First-principles data

## cubic ZnRu<sub>2</sub>Zr (Fm-3m)
r2SCAN, for the best-conducting or the mean polarisation results
lowest plasmon energy for the electric field along the most conductive direction or averaged over directions: 14.64 eV

## cubic BiTl<sub>2</sub>K (Fm-3m)
r2SCAN results
density: 8.25 g/cm³
formation energy ΔE<sub>cp</sub> relative to the most competing phases: 12 meV per atom
E<sub>coh</sub>: 2.07 eV per atom
total density of states (TDOS) at E<sub>F</sub>: 0.14 per eV per atom

## monoclinic ScCl<sub>2</sub> (Pm), without spin polarization
r2SCAN results
volume per atom: 23.2 Å3/atom

## cubic Ag<sub>3</sub>MgY<sub>4</sub> (Im-3m)
linear response in PBEsol results
electron-phonon coupling parameter λ<sub>el</sub>-ph: 0.42

## LuIr2B2 (I4/mmm)
PBEsol results
volume per atom: 12.7 Å3/atom

## tetragonal Bi<sub>2</sub>PdRuTh<sub>2</sub> (P-4m2)
HSE06 results
calculated bandgap: 0.56 eV

## orthorhombic K<sub>2</sub>O<sub>2</sub> (Immm)
r2SCAN+rVV10 results
volume per atom: 18.5 Å3/atom
experiment: K2O2 (Cmce): volume = 19.10 Å³/atom (diffraction)

## rhombohedral SnCO<sub>3</sub> (R3m)
r2SCAN, static, by perturbation theory results
static Kurtz–Perry coefficient d<sub>KP</sub>: 8.79 pm/V
static SHG coefficient d for parallel polarizations in the optimal direction: 13.14 pm/V

## rhombohedral YNa<sub>3</sub>I<sub>6</sub> (R3)
r2SCAN+rVV10 results
formation energy from the elements: -1.51 eV per atom

## triclinic Re<sub>3</sub>Se<sub>4</sub>Cl (P-1)
r2SCAN+rVV10, averaged at 300 K results
average hole effective mass: 0.98 mₑ

## orthorhombic BeScB<sub>4</sub> (Cmmm)
PBE results
net magnetization: 0.00 μ_B/atom

## rhombohedral Zr<sub>2</sub>CN (R-3m)
r2SCAN results
volume per atom: 12.6 Å3/atom

## Au2Bi (Fd-3m)
linear response in PBEsol results
electron-phonon coupling parameter λ<sub>el</sub>-ph: 0.49

## natisite-type TiNa<sub>2</sub>GeO<sub>5</sub>
r2SCAN results
volume per atom: 12.6 Å3/atom
experiment: volume = 13.74 Å³/atom (diffraction)

## orthorhombic PtLa<sub>3</sub> (Pnma)
r2SCAN results
formation energy from the elements: -0.69 eV per atom

## WAl5 (P6322)
r2SCAN results
rms Fermi velocity: 7.89 10⁵ m/s